compound; space group; system; observed; functional; remark; mean atomic volume [Å³ per atom]
TiMoS₄; No. 187; at a pressure of 0.5 GPa; -; rev-vdW-DF2; -; 18.1
SnSi3Ge4; Pm; -; -; PET-MAD-S 1.6 (machine-learned potential); -; 23.2
MgPbS2; Pmmn; +2% uniaxial strain along [100]; -; DFT (PBEsol); -; 21.9
tetragonal BaTiO₃; -; +2.4% (110) biaxial strain; unstrained BaTiO3 (P4mm): volume = 12.81 Å³/atom (298 K, diffraction); PET-OMAD-S (machine-learned potential); -; 13.2
In₃GaN₂As₂; No. 156; -; -; MACE-MPA-0 (machine-learned potential); -; 20.8
wurtzite ZnSe; No. 186; +2% (0001) biaxial strain; unstrained ZnSe (P63mc): volume = 22.39 Å³/atom (diffraction); vdW-DF-cx; -; 23.9
HfTi₅Si₆; No. 47; at a pressure of 20 GPa; -; DFT (r2SCAN); -; 13.2
In₅BP₂As₄; No. 1; -; -; TPSS; -; 26.2
AgAl; No. 59; +1.2% (010) biaxial strain; unstrained AgAl (R-3m): volume = 17.18 Å³/atom (diffraction); DFT (PBE); -; 17.0
Pb2TiNbO6; P4/mmm; -; -; MACE-MPA-0 (machine-learned potential); -; 13.3
Ge₂Ga₂S₅; No. 164; -; -; optB88-vdW; -; 20.0
Zn₂Cd₄SeTe₅; No. 25; -; -; DFT (r2SCAN); -; 31.8
delta-HfN; -; -; volume = 11.53 Å³/atom (diffraction); DFT (LDA); -; 11.2
LiPd₂Sn; No. 225; -; volume = 15.36 Å³/atom (diffraction); DFT (PBE); -; 16.0
phenacite-type Ge₃N₄; -; -; -; WC; -; 12.7
KBiRu₂O₆; No. 44; -1.5% [001] uniaxial strain; -; SevenNet-l3i5 (machine-learned potential); -; 12.5
Co₃PtSi₄; No. 146; -1% [0001] uniaxial strain; -; GFN1-xTB (tight binding); -; 12.5
FeCo₂PdNi₄; No. 115; -; -; DFT (PBEsol); -; 11.1
Cd6S3Se2Te; Cm; -0.5% uniaxial strain along [001]; -; PET-OMat-S (machine-learned potential); -; 28.9
InGa₂PBi₂; No. 119; +1% [100] uniaxial strain; -; DFT (PBEsol); -; 29.3
Sn2Ge2SSe3; Pm; +2.4% biaxial strain in the (001) plane; -; rev-vdW-DF2; -; 25.7
WS₃; No. 129; -; -; GFN1-xTB (tight binding); doubtful: it relaxed to a cell whose proportions differ from the given one's by over 8%; 26.9
LuYO₃; No. 156; +1% (0001) biaxial strain; -; DFT (PBEsol); -; 12.8
CrTi₂VC₄; No. 12; -0.8% (100) biaxial strain; -; MACE-MPA-0 (machine-learned potential); -; 9.1